DFT results

* Ba2FeNbO6 (I4/mmm): HSE06 largest spin moment on one atom 4.226 μB
* AgCu2CrO4 (C2/c): r2SCAN largest spin moment on one atom 1.680 μB
* KMnF3 (P4/mmm): HSEsol largest spin moment on one atom 4.629 μB; vs measured: KMnF3 (Pnma): ordered moment 4.8 μB (for Mn, 10 K, neutron powder diffraction)
* Nd2MnO4 (I4/mmm): r2SCAN (remark: doubtful: differences from other cells or methods may come from unequal k-meshes, smearings or other settings) largest spin moment on one atom 3.587 μB
* TiVO4 (Cmmm), (010) plane strained biaxially by +1%: PBEsol+U largest spin moment on one atom 1.036 μB
* VOCl (Pmmn), -2.4% biaxial strain in the (001) plane: LAK largest spin moment on one atom 1.860 μB; vs measured: unstrained VOCl (orthorhombic, Pmmn): ordered moment 1.48 μB (for V, 4 K)
* GdGa3O6 (R3): PBEsol+D3(BJ)+U largest spin moment on one atom 6.851 μB
* Mn2OS (P21/m): LDA+U largest spin moment on one atom 4.300 μB